| Crystal | Space group | Case | Method | Remark | Result | experiment |
|---|---|---|---|---|---|---|
| monoclinic strontium scandium zirconium nitride SrScZrN$_{3}$ | #11 | - | r2SCAN | - | energy of formation -1.74 eV/atom | - |
| trigonal cobalt gold telluride CoAu$_{2}$Te$_{5}$ | #164 | - | r2SCAN+rVV10 | - | net moment 0.00 μB/atom | - |
| ZnRh2SnO6 | P2/c | - | r2SCAN+rVV10 | - | density 7.09 g/cm³; energy above competing phases 46 meV/atom; cohesive energy 4.75 eV/atom | - |
| triclinic Ba$_{3}$CS | #2 | - | r2SCAN | the magnetic order is undecided | net moment 0.00 μB/atom | - |
| trigonal barium manganese iron oxide BaMnFe$_{4}$O$_{8}$ | #159 | - | r2SCAN+U | - | volume 12.6 Å³/atom | - |
| tetragonal Ba$_{3}$SiSe$_{5}$(100) slab | #140 | - | r2SCAN | - | ionization energy 4.29 eV | - |
| cubic TaCo$_{6}$Ga intermetallic | #225 | - | r2SCAN | - | volume 11.9 Å³/atom | - |
| Hf2Co3IrIn2 | Pn-3m | - | r2SCAN | - | energy of formation -0.42 eV/atom | - |
| orthorhombic CaCr$_{6}$Sn intermetallic | #63 | - | r2SCAN | - | density 5.65 g/cm³; energy above competing phases 95 meV/atom; cohesive energy 3.38 eV/atom | - |
| orthorhombic Fe$_{3}$Pd$_{5}$ intermetallic | #65 | - | r2SCAN | - | energy of formation -0.13 eV/atom | - |
| rhombohedral zinc indium oxide Zn$_{3}$In$_{2}$O$_{4}$ | #166 | - | r2SCAN | - | net moment 0.00 μB/atom | - |
| trigonal manganese tungsten oxide Mn$_{2}$WO$_{7}$ | #158 | - | r2SCAN+U+rVV10 | - | largest atomic moment 2.54 μB; magnetisation 0.00 T; lead of parallel spins over the best other order -7 meV per magnetic atom | - |
| rhombohedral gadolinium indium oxide GdIn$_{2}$O$_{4}$ | #166 | - | r2SCAN | - | density 7.00 g/cm³; energy above competing phases 148 meV/atom; cohesive energy 5.17 eV/atom; states at Fermi level 0.12 per eV per atom | - |
| orthorhombic NiAl$_{3}$SiN$_{5}$ | #17 | - | r2SCAN | - | net moment 0.00 μB/atom | - |
| tetragonal ordered W$_{4.75}$Mo$_{0.25}$Si | #99 | - | r2SCAN | - | energy of formation -0.09 eV/atom | - |
| orthorhombic palladium sulfide Pd$_{2}$S | #53 | - | r2SCAN+rVV10 | - | net moment 0.00 μB/atom | - |
| cubic lanthanum iridium silicide LaIrSi | #198 | - | r2SCAN | - | volume 21.9 Å³/atom | volume 21.47 Å³/atom (diffraction) |
| MnNi6Be3Si2 | P4/nmm | - | revTPSS | - | energy of formation -0.49 eV/atom | - |
| triclinic zirconium vanadium telluride ZrVTe$_{4}$ | #2 | - | r2SCAN+rVV10 | - | energy of formation -0.75 eV/atom | - |
| cubic Ca$_{2}$AsI | #227 | - | HSE06 | - | net moment 0.00 μB/atom | - |
| monoclinic AlCrGeSe$_{5}$ | #12 | - | r2SCAN+rVV10 | - | volume 24.6 Å³/atom | - |
| cubic vanadium iron aluminum silicide V$_{16}$Fe$_{32}$Al$_{15}$Si | #229 | - | r2SCAN | - | volume 11.3 Å³/atom | - |
| monoclinic MgBO$_{2}$F | #14 | - | G0W0 from r2SCAN | - | theoretical excess of the least direct gap over the band gap by G0W0, before the exciton 0.23 eV | - |
| rhombohedral strontium nickel oxide Sr$_{2}$NiO$_{4}$ | #155 | - | r2SCAN+U | - | energy of formation -2.10 eV/atom | - |
| rhombohedral zirconium(IV) selenide | #166 | - | r2SCAN+rVV10 | - | net moment 0.00 μB/atom | - |
| cubic manganese tin boride Mn$_{3}$SnB | #221 | - | r2SCAN | - | shear modulus 62 GPa; Young's modulus 145 GPa | - |
| triclinic cobalt iron fluoride CoFeF$_{6}$ | #2 | - | r2SCAN+U | - | net moment 0.04 μB/atom | - |
| monoclinic zirconium molybdenum cobalt silicide Zr$_{3}$Mo$_{2}$Co$_{2}$Si$_{2}$ | #11 | - | r2SCAN | - | energy of formation -0.45 eV/atom | - |
| cubic strontium ferrate(IV) | - | (100) facet | r2SCAN | - | surface energy 1.19 J/m2 | - |
| Cr2ZnGe | Pmmn | - | r2SCAN | - | largest atomic moment 3.38 μB; magnetisation 0.00 T; size of the spin polarisation at Fermi level 0.00 %; lead of parallel spins over the best other order -288 meV per magnetic atom | - |
| trigonal Nb$_{4}$Mn$_{6}$ZnGa intermetallic | #164 | double counting: fixed, bands: r2scan, kelvin: 600 | r2SCAN+DMFT at 600 K with a fixed double counting | - | magnetic ions' share of the states at the poorer edge of the gap by DMFT, taken as 0 if there is no gap or a wide band sets it 0.00 % | - |
| Ti2Mo3Al5 | C2/m | - | r2SCAN | - | density 5.61 g/cm³; energy above competing phases 46 meV/atom; cohesive energy 4.76 eV/atom; states at Fermi level 0.43 per eV per atom | - |